Computed values

Crystal, Symmetry, System, Theory, Remark, Result, experimental value
matlockite-type bismuth(III) oxyiodide, -, -, BLYP, it relaxed far from the starting structure; without LO-TO splitting, highest zone-center phonon frequency 434 cm⁻¹, -
lithium hydride, "Fm-3m, no. 225", -, rVV10, -, bulk modulus 36 GPa, bulk modulus = 32.4 GPa
dipotassium chromate, "Pnma, no. 62", -, DFT-LDA, -, electronic permittivity 3.02, -
LaAu2Ge2, "I4/mmm, no. 139", -, r²SCAN, -, cohesive energy 4.35 eV per atom, -
wurtzite InN, P63mc, -, optB88-vdW, -, volume 15.9 Å³ per atom, volume = 15.39 Å³/atom (diffraction)
Ni2TiIn, "Fm-3m, no. 225", -, revPBE+D3, -, spin moment of Ni 0.00 μB; spin moment of Ti 0.00 μB, -
KCu4AsS4, "P2_1, no. 4", single point on the r2SCAN geometry, DD-r2SCANH with spin-orbit coupling, -, theoretical band gap 2.26 eV, -
rock-salt RbF, Fm-3m, -, revPBE+D3, -, bulk modulus 23 GPa, bulk modulus = 26.2 GPa
Ruddlesden-Popper distrontium titanate, -, -, HSE, -, electronic permittivity 4.20, "electronic permittivity = 4.5 (powder, infrared reflectivity fit)"
Co2SiO4, Pnma, -, vdW-DF2, -, formation energy -1.81 eV per atom, "formation enthalpy = -353 kcal/mol (single crystal, 298 K)"
gadolinium ferrite, "Pnma, no. 62", -, PBE+U, -, elastic constant C33 269 GPa; elastic constant C44 77.2 GPa; elastic constant C66 100 GPa, -
spinel mercury thiochromite, -, -, revPBE+D3, D3 may have made this false, formation energy -0.76 eV per atom, -
NaBH4, P42/nmc, -, HSE, -, theoretical least direct gap 7.67 eV, -
paratellurite (tellurium(IV) oxide), -, -, GGA-PBEsol, -, lattice constant a 4.831 Å; lattice constant c 7.461 Å, "a = 4.81, c = 7.613 Å (paratellurite, tetragonal)"
cubic titanium(IV) bromide, -, -, GGA-PBE, -, formation energy -1.24 eV per atom, formation enthalpy = -616.7 kJ/mol (298 K)
Th3N4, R-3m, -, HSE, -, formation energy -1.71 eV per atom, formation enthalpy = -309 kcal/mol (298 K)